Simulation summary

formula & space group & case & functional & result & lab value \\
\hline
Sb$_{8}$Se$_{9}$ & #166 & (0001) plane strained biaxially by +2% & r²SCAN+D3(BJ) & lattice constant a 4.139 angstrom; c-axis length 96.06 angstrom; theoretical density 5.890 g/cc; mean nearest-neighbor separation 2.854 angstrom; shortest bond length from Se to its first coordination sphere 2.807 angstrom; distance from selenium to the furthest atom in its first coordination sphere 3.016 angstrom & - \\
Si$_{4}$H$_{8}$N$_{2}$S$_{2}$ & #15 & (100) plane strained biaxially by -1% & r²SCAN+rVV10 & lattice constant a 14.95 angstrom; length of lattice vector b 4.710 angstrom; c-axis length 12.58 angstrom; theoretical density 1.625 g/cc; mean nearest-neighbor separation 1.562 angstrom; shortest bond length from N to its first coordination sphere 1.468 angstrom & - \\
Au$_{3}$Mg$_{4}$ & #139 & (110) plane strained biaxially by +2.4% & DFT (r2SCAN) & lattice constant a 3.555 angstrom; c-axis length 21.22 angstrom; theoretical density 8.526 g/cc; mean nearest-neighbor separation 2.763 angstrom; shortest bond length from Au to its first coordination sphere 2.687 angstrom; distance from gold to the furthest atom in its first coordination sphere 3.555 angstrom & - \\
Pb$_{2}$Hf$_{2}$ZrO$_{8}$ & #12 & under an applied pressure of 5 GPa & DFT (r2SCAN) & lattice constant a 11.90 angstrom; length of lattice vector b 6.366 angstrom; c-axis length 5.485 angstrom; theoretical density 8.451 g/cc; mean nearest-neighbor separation 2.104 angstrom; shortest bond length from O to its first coordination sphere 2.027 angstrom & - \\
sulfuric anhydride & #14 & under uniaxial strain of -2% in the [001] direction & r²SCAN+D3(BJ) & lattice constant a 6.053 angstrom; length of lattice vector b 4.035 angstrom; c-axis length 8.644 angstrom; theoretical density 2.671 g/cc; mean nearest-neighbor separation 1.457 angstrom; shortest bond length from S to its first coordination sphere 1.401 angstrom & SO3 (P21/c): a = 6.2, b = 4.06, c = 9.31 Å (X-ray diffraction, on the paper's own axes); unstrained SO3 (asbestos-like form, P21/c): density = 2.42 g/cm³ \\
GST-124 & #160 & under uniaxial strain of +2.4% in the [11$\bar{2}$0] direction & rev-vdW-DF2 & lattice constant a 4.253 angstrom; c-axis length 42.27 angstrom; theoretical density 6.127 g/cc; mean nearest-neighbor separation 2.982 angstrom; shortest bond length from Sb to its first coordination sphere 3.003 angstrom; distance from antimony to the furthest atom in its first coordination sphere 3.199 angstrom & unstrained GeSb2Te4 (stable, layered, R-3m): density = 6.467 g/cm³ (calculated from lattice parameters) \\
Ti$_{2}$SnS$_{3}$Se$_{3}$ & #156 & under uniaxial strain of -1.5% in the [1$\bar{1}$00] direction & r²SCAN+rVV10 & lattice constant a 3.533 angstrom; c-axis length 18.03 angstrom; theoretical density 4.622 g/cc; mean nearest-neighbor separation 2.515 angstrom; shortest bond length from Se to its first coordination sphere 2.542 angstrom; distance from selenium to the furthest atom in its first coordination sphere 2.585 angstrom & - \\
C$_{5}$H$_{4}$N$_{2}$O$_{3}$Se$_{2}$ & #2 & under an applied pressure of 2 GPa & HSE06+D3 & lattice constant a 5.835 angstrom; length of lattice vector b 7.322 angstrom; c-axis length 8.880 angstrom; theoretical density 2.857 g/cc; mean nearest-neighbor separation 1.247 angstrom; ⟨d⟩ from the Se site to its 2 NNs 1.883 angstrom & - \\
silicon dioxide & #227 & under uniaxial strain of +4.5% in the [111] direction & DFT (r2SCAN) & lattice constant a 7.459 angstrom; theoretical density 1.927 g/cc; mean nearest-neighbor separation 1.613 angstrom; shortest bond length from O to its first coordination sphere 1.608 angstrom; distance from oxygen to the furthest atom in its first coordination sphere 1.638 angstrom; ⟨ε$_{⊥}$⟩ -1.160 % & unstrained SiO2 (high cristobalite, Fd-3m): a = 7.13 Å (high-temperature cubic phase); unstrained SiO2 (β-cristobalite (high), Fd-3m): density = 2.2 g/cm³ (high-temperature phase) \\
pyrochlore Lu2V2O7 & Fd-3m & at 2 GPa & DFT (r2SCAN) & lattice constant a 9.889 angstrom; theoretical density 7.744 g/cc; mean nearest-neighbor separation 1.986 angstrom; shortest bond length from O to its first coordination sphere 1.927 angstrom; distance from oxygen to the furthest atom in its first coordination sphere 2.141 angstrom; dilatation ΔV/V -0.902 % & Lu2V2O7 (Fd-3m) at ambient pressure: a = 9.937 Å (powder XRD) \\
CdSc$_{2}$HfO$_{6}$ & #187 & - & DFT (r2SCAN) & lattice constant a 3.504 angstrom; c-axis length 12.53 angstrom; theoretical density 5.939 g/cc; mean nearest-neighbor separation 2.048 angstrom & - \\
Nb$_{4}$GaC$_{2}$P & #187 & under an applied pressure of 3 GPa & DFT (r2SCAN) & lattice constant a 3.222 angstrom; c-axis length 12.35 angstrom; theoretical density 7.424 g/cc; mean nearest-neighbor separation 2.312 angstrom & - \\
C$_{7}$H$_{3}$IN$_{4}$ & #4 & under an applied pressure of 4.5 GPa & r²SCAN+D3(BJ) & lattice constant a 3.950 angstrom; length of lattice vector b 6.490 angstrom; c-axis length 12.94 angstrom; theoretical density 2.761 g/cc; mean nearest-neighbor separation 1.258 angstrom; shortest bond length from H to its first coordination sphere 1.076 angstrom & C7H3IN4 (P21): a = 4.325, b = 6.907, c = 13.398 Å (100 K, X-ray diffraction, on the paper's own axes) \\
Fe6GaTl & P4/mmm & -1.5% biaxial strain in the (001) plane & DFT-PBEsol & lattice constant a 3.686 angstrom; c-axis length 7.374 angstrom; theoretical density 10.10 g/cc; mean nearest-neighbor separation 2.546 angstrom; shortest bond length from Tl to its first coordination sphere 2.607 angstrom; distance from thallium to the furthest atom in its first coordination sphere 2.690 angstrom & - \\
TiTaNiCu$_{2}$ & #129 & (110) plane strained biaxially by -3.6% & DFT (r2SCAN) & lattice constant a 3.119 angstrom; c-axis length 13.45 angstrom; theoretical density 10.54 g/cc; mean nearest-neighbor separation 2.455 angstrom; shortest bond length from Ni to its first coordination sphere 2.410 angstrom; distance from nickel to the furthest atom in its first coordination sphere 2.639 angstrom & - \\
MoCr2Ge & Ama2 & - & DFT (r2SCAN) & lattice constant a 4.658 angstrom; length of lattice vector b 6.659 angstrom; c-axis length 6.670 angstrom; theoretical density 8.751 g/cc; mean nearest-neighbor separation 2.394 angstrom; shortest bond length from Cr to its first coordination sphere 2.329 angstrom & - \\
Pb7STe6 & C2/m & +0.5% biaxial strain in the (001) plane & DFT (r2SCAN) & lattice constant a 15.22 angstrom; length of lattice vector b 4.592 angstrom; c-axis length 13.64 angstrom; theoretical density 7.878 g/cc; mean nearest-neighbor separation 3.167 angstrom; shortest bond length from S to its first coordination sphere 3.060 angstrom & - \\
neodymium copper oxide & #139 & under an applied pressure of 3 GPa & DFT-PBEsol & lattice constant a 3.876 angstrom; c-axis length 11.64 angstrom; theoretical density 7.901 g/cc; mean nearest-neighbor separation 2.138 angstrom; shortest bond length from O to its first coordination sphere 1.938 angstrom; distance from oxygen to the furthest atom in its first coordination sphere 2.287 angstrom & Nd2CuO4 (I4/mmm) at ambient pressure: a = 3.943, c = 12.155 Å (X-ray powder diffraction); Nd2CuO4 (tetragonal, I4/mmm) at ambient pressure: density = 7.3 g/cm³ \\
LiRuNiGa & #216 & - & DFT-PBEsol & lattice constant a 5.776 angstrom; theoretical density 8.148 g/cc; mean nearest-neighbor separation 2.501 angstrom & - \\
Mo$_{4}$Pd$_{5}$Pt$_{3}$ & #5 & - & DFT (r2SCAN) & lattice constant a 9.166 angstrom; length of lattice vector b 8.260 angstrom; c-axis length 4.812 angstrom; theoretical density 13.87 g/cc; mean nearest-neighbor separation 2.722 angstrom; conventional unit-cell parameter β 99.52 degrees & - \\
YLuTa$_{2}$O$_{8}$ & #82 & - & hybrid DFT (HSE06) & lattice constant a 5.173 angstrom; c-axis length 10.89 angstrom; theoretical density 8.588 g/cc; mean nearest-neighbor separation 1.951 angstrom & - \\
MgCo$_{6}$GaC$_{2}$ & #225 & under uniaxial strain of +1.5% in the [111] direction & DFT-PBEsol & lattice constant a 7.425 angstrom; theoretical density 7.656 g/cc; mean nearest-neighbor separation 2.006 angstrom; shortest bond length from Co to its first coordination sphere 1.855 angstrom; distance from cobalt to the furthest atom in its first coordination sphere 1.857 angstrom; ⟨ε$_{⊥}$⟩ -0.464 % & - \\
NS2 & P42nm & - & r²SCAN+D3(BJ) & lattice constant a 11.14 angstrom; c-axis length 3.748 angstrom; theoretical density 2.233 g/cc; mean nearest-neighbor separation 1.675 angstrom; shortest bond length from N to its first coordination sphere 1.563 angstrom; distance from nitrogen to the furthest atom in its first coordination sphere 1.648 angstrom & a = 11.25, c = 3.836 Å (single crystal, 278 K, X-ray diffraction); NS2 (phase not stated): density = 2.21 g/cm³ \\
wolframite indium orthotantalate & - & under uniaxial strain of -1% in the [100] direction & DFT-PBEsol & lattice constant a 4.792 angstrom; length of lattice vector b 5.835 angstrom; c-axis length 5.186 angstrom; theoretical density 8.240 g/cc; mean nearest-neighbor separation 1.967 angstrom; shortest bond length from In to its first coordination sphere 2.129 angstrom & InTaO4 (P2/c): a = 4.829, b = 5.779, c = 5.159 Å (powder XRD, on the paper's own axes) \\